Calculated properties

GGA-PBE predicts that AgCu$_{11}$Al$_{4}$ (P$\bar{4}$m2) (at a pressure of 3 GPa) has a density of states within about 0.4 eV of the Fermi level of 0.296 states/eV per atom.
GW (G0W0@PBE) predicts that CuPt-type InAlP$_{2}$ has a calculated smallest direct gap of 2.376 eV. Experiment gives Al0.5In0.5P (alloy, F-43m) a smallest direct gap of 2.61 eV (film, 6e+17 carriers per cm³, p-type cladding layer in laser structure, photoreflectance).
GGA-PBEsol predicts that Ca6ZnCoTi2O12 (R32) has a formation energy of -2.75 eV/atom.
GGA-PBE gives LaB$_{2}$ (P6/mmm) a volume of 13.9 Å³/atom.
GGA-PBEsol gives Cs$_{2}$NaInI$_{6}$ (P4/mmm) a volume of 43.5 Å³/atom.
PBE+SOC gives GeTeO$_{4}$ (Cmmm) (at a pressure of 5 GPa) a calculated smallest direct gap of 1.640 eV.
GGA-PBE gives TaNbTiN$_{3}$ (P$\bar{6}$2c) (remark: doubtful: it includes the strain energy of another functional's geometry) a formation energy of -1.38 eV/atom.
PET-OMat-S (machine-learned potential) gives BaSrZr2O6 (P4/mmm) (at 6 GPa) a volume of 14.3 Å³/atom.
MACE-MPA-0 (machine-learned potential) predicts that brannerite-type zinc metavanadate (C2/m) (at a pressure of 6 GPa) has a volume of 10.9 Å³/atom. When ZnV2O6 (C2) at ambient pressure is measured, the volume is 11.07 Å³/atom (diffraction).
GGA-PBE gives Mn$_{3}$Ni$_{3}$GeP$_{2}$ (P$\bar{6}$) a formation energy of -0.47 eV/atom.
rev-vdW-DF2 gives Ag$_{2}$PbSnS$_{5}$ (P3m1) a volume of 21.1 Å³/atom.
GGA-PBEsol predicts that AlB2-type vanadium diboride (P6/mmm) has a volume of 7.7 Å³/atom. Experimentally, it has a volume of 7.82 Å³/atom (diffraction).
SevenNet-l3i5 (machine-learned potential) gives HfTaC (P3m1) (remark: doubtful: the cell is unstable against strain in DFT) an elastic constant C44 of 65.55 GPa, a Poisson's ratio (Hill average) of 0.324, a longitudinal speed of sound in a polycrystal of 4.732 km/s, a transverse speed of sound in a polycrystal of 2.416 km/s and an elastic Debye temperature of 325.6 K.
r2SCAN+rVV10 predicts that Li2SrNb2O7 (I4/mmm) has a formation energy of -2.96 eV/atom.
r²SCAN predicts that Sn$_{4}$S$_{5}$Se$_{3}$ (R3m) (ε = -2.25% along [1$\bar{1}$00], all other strain components zero) has a mean distance to the nearest neighbour of 2.599 Å, a shortest distance from Sn to its first shell of neighbours of 2.557 Å and a longest distance from Sn to its first shell of neighbours of 2.704 Å.
PET-OMat-S (machine-learned potential) predicts that tantalum arsenide (I4$_{1}$md) (+1.6% biaxial strain parallel to (001)) has a volume of 17.9 Å³/atom.
GGA-PBE gives HfZrO4 (P-4m2) (+1.5% biaxial strain in the (001) plane) a calculated band gap of 4.01 eV.
GGA-PBEsol gives KLaHfTiO$_{6}$ (F$\bar{4}$3m) a mean electron effective mass of 0.60 m_e.
PET-OMAD-S (machine-learned potential) predicts that Hf$_{5}$CN$_{4}$ (R$\bar{3}$m) has an elastic constant C44 of 198.3 GPa, a Poisson's ratio (Hill average) of 0.239, a longitudinal speed of sound in a polycrystal of 5.869 km/s, a transverse speed of sound in a polycrystal of 3.438 km/s and an elastic Debye temperature of 502.1 K.
GFN1-xTB (tight binding) predicts that zinc-blende aluminium phosphide (+0.8% biaxial strain parallel to (001)) (remark: without LO-TO splitting) has a highest zone-center phonon frequency of 364 cm-1. Measurements on unstrained AlP (zincblende, F-43m) find a zone-centre TO phonon of 54.5 meV.
optB88-vdW predicts that a free-standing 2D crystal of CuGaBr$_{4}$ (isotropic in-plane strain of +2%) has an ionization energy of 5.66 eV.
r²SCAN gives TlAlPAs (R3m) (remark: doubtful: it includes the strain energy of another functional's geometry) a formation energy of -0.22 eV/atom.
GGA-PBEsol gives PtTa$_{4}$C$_{4}$Sn (P3m1) (at a pressure of 3 GPa) a change in volume of -1.625 %.
LDA+U predicts that LiBiV$_{4}$O$_{12}$ (P$\bar{1}$) has a hole mass (harmonic mean over directions) of 0.866 m_e.
HSE06@PBE gives Ba2BiSbO6 (R-3) a calculated smallest direct gap of 4.103 eV.
LAK predicts that manganese arsenide (Pnma) has a net magnetic moment of 1.20 μB/atom. Experiment gives MnAs (NiAs type, P63/mmc) a saturation moment per atom of 1.7 μB (extrapolated to 0 K, magnetization).
GGA-PBE gives MgCdSSe (Pmm2) a calculated smallest direct gap of 1.707 eV.
r²SCAN predicts that PtCuAl$_{4}$ (Cmmm) (at a pressure of 6 GPa) has a density of states within about 0.2 eV of the Fermi level of 0.306 states/eV per atom.
rVV10 gives baddeleyite titania a calculated smallest direct gap of 2.303 eV. When TiO2 (anatase, I41/amd) is measured, the smallest direct gap is 3.5 eV.
revPBE gives A-type Y2O3 (P-3m1) a lowest optical phonon at the zone centre (negative if imaginary) of 131.4 cm⁻¹.
HSE06@PBE gives Cs2S3 (Cmc21) (+3.6% shear strain between [010] and [001]) a calculated smallest direct gap of 2.446 eV.
GGA-PBEsol predicts that IrNiCu$_{2}$ (P4mm) has a lowest optical phonon at the zone centre (negative if imaginary) of 115.2 cm⁻¹.